First-principles data

With PBEsol, we obtain for Ta<sub>5</sub>In<sub>3</sub> (No. 65) a lowest optical phonon at the zone centre (negative if imaginary) of 84.29 cm⁻¹.
With r2SCAN, we obtain for zinc-blende BN (+0.8% isotropic strain within the (110) plane) a volume of 6.0 Å³ per atom. When unstrained BN (F-43m) is measured, the volume is 5.91 Å³/atom (diffraction).
With PBEsol, we obtain for WV<sub>2</sub>Si<sub>6</sub> (No. 21) a bulk modulus of 203 GPa.
With LDA, we obtain for CrAu<sub>5</sub> (No. 12) (remark: not the ground state) a magnetic moment of 0.68 μB per atom.
With r2SCAN, we obtain for AgCuCdPbSe<sub>4</sub> (No. 82) a density of 6.193 g/cm³, a mean distance to the nearest neighbour of 2.501 Å, a lattice constant a of 6.067 Å, a lattice constant c of 11.76 Å and a mean distance from the Pb site to its 4 nearest neighbours of 2.716 Å.
With HSE06, we obtain for FePd<sub>3</sub>Al<sub>4</sub> (No. 123) (remark: without LO-TO splitting) a highest zone-center phonon of 423 cm⁻¹.
With r2SCAN, we obtain for β-Ga<sub>2</sub>O<sub>3</sub> (+1.5% isotropic strain within the (010) plane) a volume of 10.8 Å³ per atom. As measured, unstrained Ga2O3 (C2/m) has a volume of 10.44 Å³/atom (273 K, diffraction).
Calculations on Mg5Se3Te2 (R3m) with PBEsol yield a formation energy of -1.04 eV per atom.
With HSE06, we obtain for BaPdCuGa (No. 160) (remark: without LO-TO splitting) a highest zone-center phonon of 190 cm⁻¹.
With r2SCAN, we obtain for CoCr<sub>2</sub>SnO<sub>6</sub> (No. 146) (remark: doubtful) an electron effective mass of 9.33 electron masses.
With r2SCAN, we obtain for Cs<sub>2</sub>PdSe<sub>2</sub> (No. 71) a lowest optical phonon at the zone centre (negative if imaginary) of 41.91 cm⁻¹, a mean lattice thermal conductivity at 300 K of 2.121 W/(m K) and a mean lattice thermal conductivity at 300 K with a single isotope of each element of 2.136 W/(m K).
With DD-PBE0, we obtain for NaGaSnO<sub>4</sub> (No. 82) a theoretical band gap of 5.35 eV.
With r2SCAN, we obtain for GeAs<sub>2</sub> (No. 205) a bulk modulus of 68 GPa.
With PBEsol, we obtain for MgCd2Zn3O6 (P3m1) a lowest optical phonon at the zone centre (negative if imaginary) of 30.32 cm⁻¹, a mean lattice thermal conductivity at 300 K of 9.815 W/(m K), a lattice thermal conductivity across the c axis at 300 K of 12.77 W/(m K) and a mean lattice thermal conductivity at 300 K with a single isotope of each element of 10.32 W/(m K).
With PET-OMat-S (machine-learned potential), we obtain for NbRhAu (I4mm) a volume of 16.7 Å³ per atom.
With MS1, we obtain for Cr3Si-type Nb<sub>3</sub>Rh a volume of 16.9 Å³ per atom. As measured, it has a volume of 16.73 Å³/atom (diffraction).
With SevenNet-0 (machine-learned potential), we obtain for Mg<sub>3</sub>Sc<sub>2</sub>Os (No. 123) a formation energy of -0.24 eV per atom.
Calculations on MnCu2Ga (P4/mmm) with r2SCAN (remark: not the ground state) yield a density of 8.039 g/cm³, a mean distance to the nearest neighbour of 2.638 Å, a lattice constant a of 3.731 Å, a lattice constant c of 3.736 Å and a mean distance from the Cu site to its 8 nearest neighbours of 2.639 Å.
With WC, we obtain for RuPt (Pm-3m) a volume of 14.7 Å³ per atom.
With vdW-DF, we obtain for Cs<sub>2</sub>Li<sub>2</sub>SeTe (No. 99) an electron effective mass of 0.26 electron masses.
With DD-RSH-CAM, we obtain for Ga<sub>5</sub>PAs<sub>4</sub> (No. 119) (-1.6% isotropic strain within the (001) plane) a theoretical band gap of 1.71 eV. In the lab, unstrained Ga5PAs4 (alloy, F-43m) shows a band gap of 1.62 eV (300 K).
With r²SCAN+rVV10, we obtain for In<sub>2</sub>BaCl<sub>2</sub>Br<sub>2</sub> (No. 12) a bulk modulus of 15 GPa.
Calculations on Na<sub>4</sub>AuIBrCl (No. 10) (under uniaxial strain of +1.6% in the [001] direction) with PBEsol (remark: without LO-TO splitting) yield a highest zone-center phonon of 195 cm⁻¹.
With LDA, we obtain for CuTlO<sub>2</sub> (No. 166) a volume of 15.1 Å³ per atom.
Calculations on ThK₂Br₆ (P3̄1m, trigonal) with rVV10 yield an elastic constant C44 of 2.60 GPa, a highest zone-centre vibration of the computed cell of 169.6 cm⁻¹ and a Poisson's ratio (Hill average) of 0.340.
Calculations on SrNiSi (P4/nmm) with HSE06 yield a density of states within about 0.2 eV of the Fermi level of 0.513 states/eV per atom, a shear modulus (Hill average) of 21.97 GPa, a Young's modulus (Hill average) of 52.95 GPa, an elastic constant C11 of 102.2 GPa, an elastic constant C12 of -0.56 GPa and an elastic constant C13 of 13.21 GPa.
Calculations on wurtzite BP (under uniaxial strain of +1.6% in the [11-20] direction) with LDA yield a volume of 11.5 Å³ per atom. As measured, unstrained BP (F-43m) has a volume of 11.68 Å³/atom (diffraction).
With PET-OMAD-S (machine-learned potential), we obtain for Zr<sub>3</sub>Ti<sub>3</sub>Zn<sub>2</sub>Si (No. 189) (remark: without LO-TO splitting) a highest zone-center phonon of 393 cm⁻¹.
Calculations on RuCoGa<sub>2</sub> (No. 123) with PET-OMat-S (machine-learned potential) yield a formation energy of -0.27 eV per atom.
Calculations on wurtzite BeO with r2SCAN yield a formation energy of -3.01 eV per atom. Experiment gives BeO (P63mc) a formation enthalpy of -609.6 kJ/mol (wurtzite, 298 K).
Calculations on SrMg2N2 (P-3m1) (+1.5% uniaxial strain along [1-100], other dimensions held) with MN12-SX yield a theoretical band gap of 3.02 eV.
Calculations on TiRhNi<sub>2</sub> (No. 123) with PBEsol yield a density of states within about 0.4 eV of the Fermi level of 0.809 states/eV per atom, a spin polarisation near the Fermi level of -9.97 %, a highest zone-centre vibration of the computed cell of 283.1 cm⁻¹ and a largest spin moment on one atom of 0.150 μB.